Simulation summary

Au2MgPd3 in P-3m1, trigonal, cell parameters taken from MgPd3Cu2 | DFT (PBEsol) | DOS near E_F (about ±0.2 eV) 0.200 states/eV per atom
Sc2Zr2Ag in I4/mmm | revTPSS | DOS near E_F (about ±0.2 eV) 1.245 states/eV per atom
Al2Fe7 in P-3m1, trigonal, +1.2% equibiaxial strain in (0001) | HSE06 hybrid DFT | V/N 13.0 A^3/atom
Mg2S5SeZn4 in P3m1, trigonal | DFT (PBEsol) (remark: without LO-TO splitting) | top zone-centre optical mode 406 cm-1
Zn2GeO4 (zinc orthogermanate) in I-42d, tetragonal | r2SCAN meta-GGA (remark: without LO-TO splitting) | top zone-centre optical mode 775 cm-1 [observed: Zn2GeO4 (R-3): highest zone-centre phonon 802 cm⁻¹ (micro-Raman)]
Mo2Ti3 in R-3m, rhombohedral | r2SCAN meta-GGA | formation enthalpy -0.11 eV/atom
Al3BaCu2 in P6/mmm, hexagonal | r2SCAN meta-GGA | lattice constant a 5.674 Å | c 4.126 Å | mass per unit volume 4.986 g/cm³ | nearest-neighbor distance averaged over all atoms 2.741 Å
KScS2 in R-3m | HSE06 hybrid DFT | computed min. direct gap 3.707 eV